Simulation summary

vdW-DF2 predicts that fcc Ir (Fm-3m, No. 225) has a second-order elastic constant C44 of 178.8 GPa, a Voigt-Reuss-Hill Poisson ratio ν_VRH of 0.249, a longitudinal acoustic velocity (polycrystalline average) of 4.668 km s⁻¹, a polycrystalline shear wave velocity of 2.698 km s⁻¹ and a Debye characteristic temperature from elastic data of 356.0 K. As measured, it has a C44 of 256 GPa (single crystal, 300 K), a Poisson's ratio of 0.26, a longitudinal speed of sound of 5.32 km/s (polycrystal), a transverse speed of sound of 3.145 km/s (298 K, quasi-isotropic) and a Debye temperature of 420 K (cubic). PET-MAD-S 1.6 (machine-learned potential) gives GaPb (I-4m2, No. 119) a formation energy of 0.20 eV atom⁻¹.